First-principles data

[LAK] CN3Ti8 in P2/m, #10, at 3 GPa: average DOS within approximately ±0.4 eV of the Fermi level = 0.460 states/eV per atom
[MACE-MPA-0 (machine-learned potential)] LuNbO2 in R-3m, #166: arithmetic mean of the Voigt and Reuss shear moduli = 88.57 GPa, Young's modulus (Voigt–Reuss–Hill average) = 232.3 GPa, elastic stiffness constant C11 = 336.2 GPa, elastic stiffness constant C12 = 164.9 GPa, elastic stiffness constant C13 = 143.2 GPa, elastic stiffness constant C33 = 282.8 GPa
[PET-OMat-S (machine-learned potential)] MnFePd3Ni3 in Pmm2: bulk modulus = 151 GPa
[MACE-MPA-0 (machine-learned potential)] CoFeO8W2 in P2, #3: lowest optical phonon frequency at Γ (imaginary shown as negative) = 87.67 cm⁻¹
[TPSS] ZrTiSi2O8 in P321, P321 order with 0% unlike pairs: calculated band-gap energy = 3.92 eV
[GGA-PBE] SnAl3 in Cmmm: volume = 19.8 Å³/atom
[GGA-PBEsol] LaNa2NdO4 in I-4m2, #119, +1% uniaxial strain along [110] (remark: doubtful: the cells may be in different spin or electronic states, so their differences needn't come from the stated change): maximum spin magnetic moment on a single atom = 2.831 Bohr magnetons, strain energy per atom = -34.65 meV atom⁻¹
[r2SCAN meta-GGA] CO6Sn2 in C2, #5: volume = 12.0 Å³/atom
[GGA-PBE] rock-salt magnesium monoxide, +2.4% biaxial strain in the (001) plane, other dimensions held: calculated direct band gap = 4.288 eV; vs observed: unstrained MgO (rock salt, Fm-3m): band gap = 7.7 eV
[GGA-PBEsol] AuScZn in Cmcm, #63: volume = 17.6 Å³/atom
[GGA-PBEsol] ThAu in Cmcm: average DOS within approximately ±0.2 eV of the Fermi level = 1.052 states/eV per atom, average v_F = 3.289 10⁵ m/s
[GGA-PBEsol] cubic cobaltosic oxide (remark: doubtful): volume = 8.9 Å³/atom; vs observed: volume = 9.37 Å³/atom (diffraction)
[DFT-LDA] zirconium chloride in P2/c, #13, -3% uniaxial strain along [100] (remark: doubtful): directionally averaged hole effective mass (harmonic mean) = 1.781 m_0
[GGA-PBE] trigonal tellurium, +1% biaxial strain in the (0001) plane: lowest optical phonon frequency at Γ (imaginary shown as negative) = 81.79 cm⁻¹
[CHGNet 0.3.0 (machine-learned potential)] F3NbRb in Pm-3m, #221, +1.2% uniaxial strain along [110]: volume = 17.5 Å³/atom
[GGA-PBEsol] SSe2Zn3 in I-4m2, #119 (remark: without LO-TO splitting): highest optical phonon frequency at Γ = 295 cm⁻¹